Computed values

Q: What does r2SCAN+rVV10 give for orthorhombic Ag2 S1 Te1 Tl2 (#31)?
A: The modulus of rigidity (G) is 12 GPa and the Young's modulus (Y) is 34 GPa.

Q: What does HSEsol give for monoclinic Al2 Te6 Zn3 (#8)?
A: The cell volume per atom is 29.5 Å^3/atom.

Task: estimate the DFT-r2SCAN result for tetragonal Ba1 N4 Ta1 V1 (#82) (no spin).
Answer: calculated Eg^dir 2.00 eV

Q: What does DFT-HSE06 give for EuSi(PO4)2 (C2/m)?
A: The calculated Eg^dir is 3.90 eV and the ρ_calc is 4.32 g cm⁻³.

Task: estimate the PBEsol+U+V (U and V by linear response) result for Ba2Fe2O5 (I4/mmm) (element: Fe).
Answer: band gap calculated with PBEsol+U+V 0.77 eV

Task: estimate the DFT-r2SCAN result for hexagonal As1 Mn4 Sb3 (#194).
Answer: ΔHf -0.25 eV atom⁻¹

Q: What does DFT-r2SCAN give for monoclinic B1 Re1 W1 (#12)?
A: The net spin moment is 0.00 Bohr magnetons per atom.

Q: What does r2SCANh give for orthorhombic lithium manganese(III) oxide?
A: The calculated bandgap is 2.76 eV.

Q: What does DFT-r2SCAN give for monoclinic As2 Br2 K4 O7 (#5)?
A: The ΔHf is -1.56 eV atom⁻¹.

Task: estimate the DFT-r2SCAN result for tetragonal As1 Fe2 O5 (#141).
Answer: maximum spin polarization of the current over all directions 85 %, maximum altermagnetic spin splitting 0.67 eV, mean altermagnetic band splitting 0.179 eV and stabilization energy of the best altermagnetic state over the best non-altermagnetic state 50.2 meV per magnetic atom

Q: What does diffusion Monte Carlo on cohesion (with LDA's fixed nodes) give for rhombohedral yttrium oxide (#148)?
A: The DMC cohesive energy is 7.31 eV atom⁻¹.
In experiments on Y2O3 (Ia-3), the cohesive energy is 7.257 eV per atom (heats of formation).

Q: What does r2SCAN+U give for monoclinic Ca5 Fe4 Na1 O10 (#5)?
A: The net spin moment is 0.00 Bohr magnetons per atom.

Task: estimate the r2SCAN+rVV10 result for trigonal Ce1 H2 O6 P2 (#164).
Answer: ρ_calc 3.36 g cm⁻³, E_hull (compound itself excluded from the hull) 120 meV per atom and cohesion energy 5.29 eV atom⁻¹

Q: What does DFT-PBE give for orthorhombic Gd1 Pt1 Zn1 (#62)?
A: The ρ_calc is 11.46 g cm⁻³, the E_hull (compound itself excluded from the hull) is -64 meV per atom, the cohesion energy is 4.38 eV atom⁻¹ and the Fermi-level density of states is 0.69 per eV per atom.

Task: estimate the DFT-HSE06 result for LiAlO2 (P41212).
Answer: calculated bandgap 6.55 eV

Q: What does DFT-r2SCAN give for hexagonal Be2 Mn1 (#194) (no spin)?
A: The ρ_calc is 4.91 g cm⁻³, the cohesion energy is 3.71 eV atom⁻¹ and the Fermi-level density of states is 0.638 per eV per atom.
As measured, Be2 Mn1 (P63/mmc) has a density of 4.494 g/cm³ (X-ray density).

Q: What does r2SCAN+rVV10 give for orthorhombic Gd1 La1 Na2 Te4 (#66)?
A: The cell volume per atom is 32.6 Å^3/atom.

Q: What does DFT-r2SCAN give for trigonal copper disulfide (#147)?
A: The cell volume per atom is 21.6 Å^3/atom.
In experiments on CuS2 (P21), the volume is 15.46 Å³/atom (293 K, diffraction).

Q: What does DFT-PBEsol give for orthorhombic chromium oxyhydroxide (#31)?
A: The maximum magnetic moment on an individual atom is 2.25 μ_B, the spontaneous magnetization is 0.00 T and the energy gain of the FM state over the most stable alternative spin configuration is -46 meV per magnetic atom.

Task: estimate the r2SCAN+U result for orthorhombic lithium chromium titanate (#26).
Answer: ρ_calc 4.06 g cm⁻³ and E_hull (compound itself excluded from the hull) 14 meV per atom

Q: What does r2SCANh give for scheelite strontium tungstate (#88)?
A: The ΔHf is -2.87 eV atom⁻¹.
In experiments on it, the formation enthalpy is -1639.7 kJ/mol (tetragonal, 298 K).

Task: estimate the the free ion's multiplets result for rhombohedral Ba3 Er2 O6 (#167).
Answer: effective magnetic moment of the free f ion at 300 K 9.6 μ_B

Task: estimate the DFT-r2SCAN result for tetragonal Mn1 Ni2 Pt1 (#139).
Answer: cell volume per atom 12.6 Å^3/atom

Q: What does DFT-r2SCAN give for monoclinic strontium metasilicate (#8)?
A: The ρ_calc is 3.67 g cm⁻³, the E_hull (compound itself excluded from the hull) is 43 meV per atom and the cohesion energy is 6.22 eV atom⁻¹.
Experiment gives SrSiO3 (hexagonal SrSiO3) a density of 3.65 g/cm³ (single crystal).